First-principles data

TiCrN (P3m1); PET-OMat-S (machine-learned potential) (remark: without LO-TO splitting); highest optical phonon frequency at Γ: 605 cm-1
LaAgO2 (R-3m), +2% uniaxial strain along [0001], other dimensions held; DFT-PBEsol (remark: without LO-TO splitting); highest optical phonon frequency at Γ: 555 cm-1
Ge3N4 (germanium(IV) nitride) (I-43d); SevenNet-0+D3(BJ) (machine-learned potential) (remark: without LO-TO splitting); highest optical phonon frequency at Γ: 787 cm-1; vs experiment: Ge3N4 (Fd-3m): highest zone-centre phonon = 854 cm⁻¹ (polycrystal, Raman)
K4ZnSbAs (R3m); DFT-PBE (remark: without LO-TO splitting); highest optical phonon frequency at Γ: 295 cm-1
Al2TeSe, nanosheet; CHGNet 0.3.0+D3(BJ) (machine-learned potential) (remark: without LO-TO splitting); highest optical phonon frequency at Γ: 403 cm-1
beta-Sn3N4 (P63/m); DFT-PBEsol (remark: without LO-TO splitting); highest optical phonon frequency at Γ: 761 cm-1
4H-zinc(II) sulfide (P63mc); DFT (LDA) (remark: without LO-TO splitting); highest optical phonon frequency at Γ: 352 cm-1; vs experiment: ZnS (F-43m): highest zone-centre phonon = 277.5 cm⁻¹ (16 K, Raman scattering)
TiO2 (titania) (P42/nmc), at 2 GPa; DFT-PBE (remark: without LO-TO splitting); highest optical phonon frequency at Γ: 649 cm-1; vs experiment: TiO2 (rutile, P42/mnm) at ambient pressure: highest zone-centre phonon = 826 cm⁻¹ (Raman)